Simulation summary

We ran HSEsol on Nb<sub>7</sub>V [I4/mmm, No. 139] and found that its theoretical band gap is 0.00 eV.

We ran DFT-LDA on CsGeSbI<sub>6</sub> [P312, No. 149] (at 2 GPa) and found that its theoretical band gap is 1.74 eV.

When Mg<sub>3</sub>Zr [P4/mmm, No. 123] is calculated with DFT-LDA, the theoretical band gap is 0.00 eV.

We ran SCAN on Ga2AlB2N5 [Imm2] (at 6 GPa) and found that its theoretical band gap is 3.42 eV.

We ran HSE06 hybrid DFT on Rb<sub>2</sub>NbSeBr<sub>5</sub> [I4mm, No. 107] and found that its theoretical band gap is 2.14 eV.

We ran rVV10 on Pb2SeS [P4mm] and found that its theoretical band gap is 0.35 eV. In experiments on PbS0.5Se0.5 (alloy, Fm-3m), the band gap is 0.33 eV (300 K).

When Be<sub>2</sub>Sn<sub>2</sub>BiSb<sub>3</sub> [C2, No. 5] is calculated with r2SCAN meta-GGA, the theoretical band gap is 0.19 eV.

We ran DD-RSH-CAM on clinocervantite (antimony(III,V) oxide) and found that its theoretical band gap is 4.17 eV. As measured, SbO2 (Pna21) has a band gap of 3.26 eV (powder, UV-vis absorption at room temperature).

We ran rVV10 on tin monophosphide [Cm, No. 8] and found that its theoretical band gap is 0.00 eV.

When InGa2NSb2 [Cm] is calculated with rVV10, the theoretical band gap is 0.00 eV.

When CuTlGeS<sub>4</sub> [I-4, No. 82] (on the lattice of CuInGeS4) is calculated with DD-RSH-CAM, the theoretical band gap is 1.85 eV.

When Ga<sub>3</sub>P<sub>2</sub>Sb [I-4m2, No. 119] (+2.4% biaxial strain in the (001) plane) is calculated with HSE03, the theoretical band gap is 0.96 eV. In experiments on Ga3P2Sb (alloy, F-43m), the band gap is 1.65 eV (film).

We ran revTPSS on zircon-type calcium chromate(VI) (at 10 GPa) and found that its theoretical band gap is 2.27 eV.

We ran DD-r2SCANH on Li3TaSe2Te2 [Cmm2] (+0.75% uniaxial strain along [010]) and found that its theoretical band gap is 3.79 eV.

We ran HSE06 hybrid DFT on Au3VS3Se [R3m] and found that its theoretical band gap is 1.37 eV.

When elemental tin [C2/m, No. 12] is calculated with GGA-PBEsol, the theoretical band gap is 0.00 eV. In experiments on Sn (α), the band gap is 0.0 eV (0 K, direct).